Calculated properties

Calculations on a 2D slab of PtSe2 (on the lattice of PtS2) with HSE06@PBE yield an ionization potential of 5.58 eV.

Calculations on Sc2GaAl3N6 (Cm, monoclinic) with LDA yield a calculated band gap of 3.16 eV.

With PBE, we obtain for a 2D slab of ZrSSe (on the lattice of SnSSe) (remark: doubtful) a mean electron effective mass of 0.47 electron masses.

With PBE+D3(BJ), we obtain for In4TeSeS2 (R3m, rhombohedral) (+1.12% shear strain between [1-100] and [0001]) an energy relative to the unstrained cell of 0.122 meV/atom and a shear stress of 0.122 GPa.

Calculations on tetragonal LiH2N (+2.25% shear strain between [001] and [110]) with PBEsol yield an energy relative to the unstrained cell of 0.170 meV/atom and a shear stress of 0.326 GPa.

With PET-OMat-S (machine-learned potential), we obtain for K5AgS3 (P-62m, hexagonal) an elastic constant C11 of 32.34 GPa, an elastic constant C12 of 25.80 GPa, an elastic constant C13 of 0.80 GPa, an elastic constant C33 of 24.68 GPa and an elastic constant C44 of -0.50 GPa.

Calculations on pyrochlore Y2Mn2O7 (-0.75% uniaxial strain along [001]) with PBEsol yield a net magnetic moment of 0.55 μB per atom. Experiment gives unstrained Y2Mn2O7 (Fd-3m) a saturation moment per atom of 0.4818 μB (powder, 5 K, magnetization versus field).

With PW91, we obtain for Ga3P2As (P3m1, trigonal) (+5.4% shear strain between [1-100] and [0001]) a mean electron effective mass of 0.18 electron masses.